Computed values

At the HSE06+D3 level, CuInTeS (space group I212121) shows a magnetic moment per atom of 0.00 Bohr magnetons per atom. At the r²SCAN level, B2 ScCd shows an average volume per atom of 21.8 A^3/atom. At the the bands' velocities (r²SCAN, with PBEsol's spin-orbit correction) level, Ta2NbC3 (space group Immm) shows a r2SCAN plasma frequency of 7.45 eV. According to r²SCAN+rVV10, YNiIn2 (space group Cmcm) has a heat of formation of -0.55 eV atom⁻¹. According to r²SCAN, the (103) surface of Sc2IrIn (space group P4/mmm) (remark: perhaps lowered by a distortion) has a surface energy per unit area of 1.24 J m⁻². According to r²SCAN+U, CuVO(SeO3)2 (space group P21/c) has an average volume per atom of 13.6 A^3/atom. In the lab, it shows a volume of 13.36 Å³/atom (diffraction). According to r²SCAN0, LaYO2(O2) (space group Cm) has a static dielectric constant ε_0 of 13.2. At the r²SCAN level, VO2(B) (space group C2/m) shows a κ-weighted median phonon MFP (r2SCAN, BTE, 300 K) of 38.4 nm, a four-phonon scattering rate of heat-carrying phonons normalized to their total rate at room temperature (Boltzmann equation, r2SCAN functional) of 7.8 % and a r2SCAN isotope effect P = (κ_pure − κ_nat)/κ_nat on the lattice thermal conductivity at room temperature of 0.04 %.